DFT results

According to r2SCAN meta-GGA, the (010) surface of LaScC (Pmmn) (13.7 Å film) has a work function of 2.65 eV. According to r2SCAN-L, ordered Si0.5Ge0.5 (Pmmn, orthorhombic) has a calculated largest spacing between adjacent energy levels near the Fermi level of 0.441 eV and a calculated energy gap between occupied and unoccupied states of 0.441 eV. Experiment gives Si0.5Ge0.5 (alloy, amorphous) an optical gap of 1.45 eV (film, hydrogenated a-Si,Ge:H, about 50 at.% Ge, glow discharge, Tauc plot). According to HSE03+SOC, the (100) surface of W2CoPt (I4/mmm) (3.8 Å film) has a calculated band-gap energy of 0.00 eV. According to r2SCAN meta-GGA, a PtBa(11-20) slab (P6_3/mmc, hexagonal) (film thickness 7.5 Å) has a calculated band-gap energy of 0.00 eV. At the r2SCAN meta-GGA level, a (100) slab of NiNbAs (thickness ~9 Å, Sb replacing the outermost As atoms) shows a work function of 4.73 eV. At the DFT-LDA level, a (110) slab of CuTiZr2 (thickness ~11 Å, Au replacing the outermost Cu atoms) shows a density of electronic states g(E) within roughly 0.2 eV on either side of the Fermi level of 1.168 states/eV per atom. According to r2SCAN meta-GGA, ordered Cu2ZrTe2.5S0.5 (Cm, monoclinic) (remark: doubtful: the gap is so narrow that the bands may be inverted) has a directionally averaged hole effective mass (harmonic mean) of 0.309 m0. At the r2SCAN meta-GGA level, a neutral Pt antisite on the Ni site (Pt_{Ni}) (next to 5 Ni, 5 Pd and 1 Pt) in Ni3PdPt (C2/m, monoclinic) (30-atom host supercell) shows an average outward breathing displacement of the defect's nearest neighbours of 0.052 angstrom and a maximum change in position of a host atom of 0.087 angstrom. According to r2SCAN meta-GGA, the (100) surface of PtPd4Bi (C2/m) (9.3 Å film) has a surface energy γ of 1.08 J/m2. According to GGA-PBEsol, a VCsS3(100) slab (P-1, triclinic) (film thickness 10.3 Å) has a net spin moment of 0.10 μ_B/atom. At the r2SCAN meta-GGA level, a neutral Zn-on-Cu antisite (site 2 of 3) in Ca2Cu4ZnSi3 (P-4m2) (30-atom cell) shows an average outward breathing displacement of the defect's nearest neighbours of 0.075 angstrom and a maximum change in position of a host atom of 0.078 angstrom. At the r2SCAN meta-GGA level, Zn2ZrSc (P4/mmm, tetragonal) shows an enthalpy of formation of -0.37 eV per atom. According to HSE06+D3(BJ), an atomically thin sheet of VMoWSe6 (Cm, monoclinic) (2-layer) has a largest local magnetic moment (spin contribution) of 1.247 Bohr magnetons. According to r2SCAN+SOC, a neutral Sr-on-Bi antisite in SrAuBiSe3 (P21/m) (24-atom cell, from the pure elements) (remark: doubtful: it includes the strain energy of another functional's geometry) has a formation enthalpy of -3.38 eV. According to HSE12s, a Nb4Ta3(110) slab (I4/mmm, tetragonal) (film thickness 11.6 Å) (remark: doubtful: it includes the strain energy of another functional's geometry) has a surface energy γ of 2.46 J/m2. At the r2SCAN meta-GGA level, strontium polonide (Fm-3m, cubic) shows a lattice constant a of 6.857 angstrom, a crystal density of 6.110 g/cc, an average nearest-neighbor distance of 3.429 angstrom and a mean separation ⟨d⟩ between polonium and its 6 closest neighbors of 3.429 angstrom. When it is measured, a = 6.796 Å and the density is 6.3 g/cm³ (halite type).